DFT results

1. SbTaO4 (I-4m2): GGA-PBEsol directionally averaged hole effective mass (harmonic mean) 0.590 mₑ
2. delafossite ScCuO2 (R-3m), at 3 GPa: r²SCAN (remark: doubtful) directionally averaged hole effective mass (harmonic mean) 0.962 mₑ
3. Li2MnF6 (P4_2/mnm): GGA-PBEsol (remark: doubtful) directionally averaged hole effective mass (harmonic mean) 6.723 mₑ
4. MnBr2 (C2/m): DFT-LDA (remark: doubtful) directionally averaged hole effective mass (harmonic mean) 1.444 mₑ
5. Sb4S3Te3, two-dimensional (2D) nanosheet, ε_biax = +2% in plane: PBE+D3(BJ) directionally averaged hole effective mass (harmonic mean) 0.420 mₑ
6. Sr2GaSbO6 (Fm-3m), +1% biaxial strain in the (110) plane: rSCAN (remark: doubtful) directionally averaged hole effective mass (harmonic mean) 0.998 mₑ
7. YScInN3 (Imm2), +5.4% shear deformation between [001] and [100]: r2SCAN+rVV10 directionally averaged hole effective mass (harmonic mean) 0.624 mₑ, strain energy 9.131 meV/atom, τ_shear 4.139 GPa
8. KLiNb2O6 (R32), at 16 GPa: DFT-LDA directionally averaged hole effective mass (harmonic mean) 1.542 mₑ
9. CsPbBr3 (Amm2), +2.4% axial strain in the [010] direction: GGA-PBE directionally averaged hole effective mass (harmonic mean) 0.221 mₑ; vs observed: unstrained CsPbBr3 (Pnma): hole mass = 0.26 m_e (angle-resolved photoelectron spectroscopy)
10. Ga2AlP2As (P3m1): GGA-PBEsol directionally averaged hole effective mass (harmonic mean) 0.202 mₑ
11. In2SeS, two-dimensional (2D) nanosheet, ΔL/L0 = +4% along the in-plane direction orthogonal to a shortest lattice vector, other dimensions clamped: PBEsol+D3 (remark: doubtful) directionally averaged hole effective mass (harmonic mean) 2.637 mₑ
12. HfO2 (Pca2_1), +3% shear deformation between [100] and [010]: GGA-PBE directionally averaged hole effective mass (harmonic mean) 2.101 mₑ
13. Ba3W2O9 (R-3c): GGA-PBEsol directionally averaged hole effective mass (harmonic mean) 3.211 mₑ
14. TiMn3O6 (R3): vdW-DF-cx directionally averaged hole effective mass (harmonic mean) 1.159 mₑ, max. atomic spin moment ms 4.148 μB
15. LaLuAl2O6 (R32), ε_biax = +3% in the (0001) plane, all other strains zero: PBE+D3(BJ) directionally averaged hole effective mass (harmonic mean) 0.923 mₑ
16. K2Se (Fm-3m), using the K2Te cell parameters: GGA-PBE (remark: doubtful) directionally averaged hole effective mass (harmonic mean) 3.350 mₑ
17. As2Sb2S3Se3 (R3m), at 1 GPa: optB88-vdW directionally averaged hole effective mass (harmonic mean) 0.564 mₑ
18. Zn3InGaO6 (R3m), +3% uniaxial strain along [0001], other dimensions held: GGA-PBE directionally averaged hole effective mass (harmonic mean) 0.843 mₑ, strain energy 7.308 meV/atom, longitudinal stress in uniaxial tension (+) or compression (−) 6.518 GPa
19. HfTi3S8 (I-42m): GGA-PBE directionally averaged hole effective mass (harmonic mean) 0.388 mₑ
20. CdZnSeTe (Pm), (001) in-plane biaxial strain of +1%: GGA-PBE directionally averaged hole effective mass (harmonic mean) 0.178 mₑ, strain energy 1.112 meV/atom, average in-plane normal stress (+ tensile, − compressive) 0.707 GPa
21. CaZnO2 (R3m), R3m order with 38% unlike pairs: r²SCAN (remark: doubtful) directionally averaged hole effective mass (harmonic mean) 1.277 mₑ
22. rocksalt AgCl: GGA-PBEsol directionally averaged hole effective mass (harmonic mean) 0.629 mₑ
23. Ba2ZrTiO6 (P4/mmm), ε_biax = +1% in the (100) plane, all other strains zero: GGA-PBEsol (remark: doubtful) directionally averaged hole effective mass (harmonic mean) 1.179 mₑ
24. cubic perovskite PbHfO3: RPBE (remark: doubtful) directionally averaged hole effective mass (harmonic mean) 1.753 mₑ